First-principles data

At the HSE03 level, a two-dimensional crystal of GeSb2Te4 (R3m) (1 layer) (remark: doubtful: the step to a band edge, which was taken from another method's bands, may not hold here) shows a calculated energy band gap of 0.45 eV. At the PBEsol+D3(BJ) level, the (110) surface plane of fcc Au (8.7 Å film) shows a calculated energy band gap of 0.00 eV. As measured, bulk Au (Fm-3m) has a band gap of 0 eV (a metal, no gap). At the DFT-LDA level, a sheet of MnBiSbTe4 (R3m) (1 layer) shows a calculated energy band gap of 0.52 eV. At the DFT (PBE) level, a (100)-cut slab of CoAl (about 8 Å thick (on the ordered crystal's own axes), with Ge for the outermost Al) shows a calculated energy band gap of 0.00 eV. According to PBE+D3(BJ), barite-type KO4Cl has a calculated energy band gap of 5.69 eV. As measured, KO4Cl (Pnma) has a band gap of 6.0 eV (approximate value). According to r2SCANh, zinc-blende InAs (F-43m) has a calculated energy band gap of 0.29 eV. Experiment gives InAs (F-43m) a band gap of 0.36 eV. At the r2SCAN meta-GGA level, Sc3AlIn2N6 (C2/m) shows a calculated energy band gap of 1.73 eV. According to HSE06 hybrid DFT, a (001)-cut slab of SrSi2 (about 8 Å thick, with Ga for the outermost Si) has a calculated energy band gap of 0.00 eV. At the WC level, a (001) film of LaSe (about 9 Å thick, with Sc for the outermost La) shows a calculated energy band gap of 0.00 eV. According to WC, HfZr2TiSi4 (Pm) has a calculated energy band gap of 0.00 eV. According to DFT (PBEsol), Si6Sn3GeC2 (P3) has a calculated energy band gap of 0.50 eV. At the HSE06 hybrid DFT level, GaAlAs2 (Cm) shows a calculated energy band gap of 1.55 eV. According to DFT (PBEsol), the (001) surface plane of rutile HfO2 (P4_2/mnm) (8.0 Å film) has a calculated energy band gap of 3.24 eV. When bulk HfO2 (monoclinic, P21/c) is measured, the band gap is 5.7 eV. At the DFT (PBEsol) level, the (100) surface of LiSbF2Br2 (Pmn21) (3.9 Å film) shows a calculated energy band gap of 3.02 eV. At the DFT (PBE) level, the (010) surface plane of W2MoGe2Si4 (Imm2) (14.7 Å film) shows a calculated energy band gap of 0.00 eV. At the SCAN level, Na4ZnCdS4 (I222) shows a calculated energy band gap of 2.63 eV.